At the DFT (r2SCAN) level, triclinic In₂MgS₃Se [P1] shows an average distance from S to its 3 nearest neighbors of 2.474 angstrom.
At the DFT (r2SCAN) level, BaSrAg [I4mm] shows an intrinsic resistivity at 300 K of 39.9 μΩ cm.
At the DFT (r2SCAN) level, Al2PAs [Pmc21] (+0.5% uniaxial strain along [100]) shows a largest P–ligand distance in the first coordination shell of 2.386 angstrom and a mean lateral strain ε_lat of -0.121 %.
At the PET-OMat-S (machine-learned potential) level, hexagonal AuInN₂Ti₄ [P-6m2] shows a formation enthalpy of -1.13 eV atom⁻¹.
According to WC, tetragonal AsBaRu [P4/nmm] ((001) biaxial strain, ε = -1%) (remark: doubtful: it relaxed to a cell whose proportions differ from the given one's by over 8%) has a cell volume per atom of 26.5 Å³/atom.
At the HISS level, monoclinic CuSe₄W [P2/c] shows a calculated VBM–CBM gap of 0.00 eV.
At the PET-MAD-S 1.6 (machine-learned potential) level, Hf6PtAl2 [P-62m] (at 2 GPa) (remark: without LO-TO splitting) shows a highest phonon wavenumber at q = 0 (without LO–TO splitting) of 316 cm^-1.
According to SevenNet-l3i5 (machine-learned potential), rhombohedral Be₂CdSe₅Zn₂ [R3m] has an elastic constant C44 of 19.79 GPa, a νH of 0.323, a longitudinal wave speed cL in a polycrystal of 4.246 km s⁻¹, an isotropic aggregate VS of 2.173 km s⁻¹ and a Debye temperature from elastic constants of 257.4 K.
At the hybrid DFT (HSE06) level, tetragonal AlBP₂ [P-4m2] shows a calculated minimum direct band gap of 1.291 eV.
At the PET-OMAD-S (machine-learned potential) level, cubic GaO₆PSr₂ [Fm-3m] (remark: without LO-TO splitting) shows a highest phonon wavenumber at q = 0 (without LO–TO splitting) of 809 cm^-1.
According to PET-OMAD-S (machine-learned potential), cubic LiRu₂W [Fm-3m] has a formation enthalpy of -0.06 eV atom⁻¹.
At the DFT (r2SCAN) level, rhombohedral ordered MgSe₀.₆Te₀.₄ [R3m] shows a mass density of 3.497 g/cm^3, an avg. NN distance rNN of 2.618 angstrom, a lattice constant a of 4.347 angstrom, a unit cell dimension c of 53.41 angstrom and a mean Mg-site bond distance (CN = 4) of 2.668 angstrom.
At the DFT (LDA) level, tetragonal bismuth oxytelluride [I4/mmm] shows a formation enthalpy of -1.14 eV atom⁻¹.
At the AM05 level, rhombohedral Cd₅Te₆Zn [R3] shows a cell volume per atom of 33.8 Å³/atom.
According to AM05, InAl3P3As [Amm2] has a calculated VBM–CBM gap of 1.32 eV.
According to hybrid DFT (HSE06), monoclinic As₃Nb₃PSb₂Ta₃ [C2] (-2.25% (001) biaxial strain, out-of-plane dimension fixed) has a strain energy of 26.72 meV/atom and an average in-plane stress (σxx + σyy)/2 (tensile > 0) of -11.11 GPa.
According to WC, orthorhombic AlAs₂Ga₃P₂ [Fmm2] has a cell volume per atom of 21.9 Å³/atom.
At the MACE-MPA-0 (machine-learned potential) level, cubic Ga₃MgO [Pm-3m] (remark: without LO-TO splitting) shows a highest phonon wavenumber at q = 0 (without LO–TO splitting) of 209 cm^-1.
According to Stillinger-Weber (force field), trigonal Cd₅HgS₄Te₂ [P3m1] (remark: without LO-TO splitting) has a highest phonon wavenumber at q = 0 (without LO–TO splitting) of 362 cm^-1.
At the DFT-PBEsol level, Zr2Cu3Ga [R-3m] shows a calculated VBM–CBM gap of 0.00 eV.
At the DFT (r2SCAN) level, HfSiC2 [P63mc] shows a formation enthalpy of -0.21 eV atom⁻¹.
At the DFT-PBEsol level, orthorhombic nickel monoboride [Pnma] shows an e-ph coupling constant of 0.300 and a 300 K electron mean free path of 7.251 nm.
According to DFT (r2SCAN), rhombohedral FH₄K₅ [R-3m] has a softest optical mode frequency at q = 0 (negative if unstable) of 51.45 cm^-1.
At the DFT (r2SCAN) level, KIrS2 [P-3m1] shows a reciprocal of the direction-averaged inverse hole effective mass of 0.955 m_e.
At the PET-OMAD-S (machine-learned potential) level, tetragonal ordered Si₀.₅Ge₀.₅ [P4₃22] (+1.2% axial strain in the [001] direction) shows a strain energy of 0.870 meV/atom and a uniaxial normal stress (compression negative) of 1.086 GPa.
According to DFT-PBEsol, Ba2SrMn2O8 [R-3m] has a formation enthalpy of -2.38 eV atom⁻¹.
According to r2SCAN+D3(BJ)+SOC, tetragonal Mo₃Ta₂ [I4/mmm] has a formation enthalpy of -0.20 eV atom⁻¹.
According to DFT (LDA), NiAs-type CuSn [P6₃/mmc] has a density of states within about 0.2 eV of the Fermi energy of 0.332 states/eV per atom and an average electron speed at the Fermi level of 11.62 10⁵ m/s.
At the DFT (LDA) level, trigonal Al₂AsB₂P₃ [P3m1] shows a density of states within about 0.2 eV of the Fermi energy of 0.075 states/eV per atom.
According to HISS, triclinic BrCl₅LuNa₃ [P1] has a softest optical mode frequency at q = 0 (negative if unstable) of 57.62 cm^-1.
In experiments on unstrained C (Fd-3m), the volume is 5.67 Å³/atom (323 K, diffraction). According to rev-vdW-DF2, cubic carbon [Fd-3m] (+1.2% axial strain in the [111] direction) has a cell volume per atom of 5.8 Å³/atom.
According to TASK, cubic LiPtSiY [F-43m] has a reciprocal of the direction-averaged inverse hole effective mass of 0.229 m_e.